First-principles data

B1 lead(II) telluride (under uniaxial strain of +2.4% in the [001] direction) was studied in GFN1-xTB (tight binding), where its volume equals 31.0 Å3/atom. When unstrained PbTe (Fm-3m) is measured, the volume is 33.60 Å³/atom (diffraction).
CaVSi [P4/nmm] was studied in GGA-PBEsol, where its volume equals 19.8 Å3/atom.
orthorhombic ordered Hf$_{0.5}$Zr$_{0.25}$Ti$_{0.25}$O$_2$ [Pmm2, orthorhombic] (under 4.5 GPa pressure) was studied in MACE-MPA-0 (machine-learned potential), where its volume equals 10.9 Å3/atom.
Within rev-vdW-DF2, realgar (arsenic(II) sulfide) is found to have a volume of 24.4 Å3/atom. When it is measured, the volume is 24.89 Å³/atom (293 K, diffraction).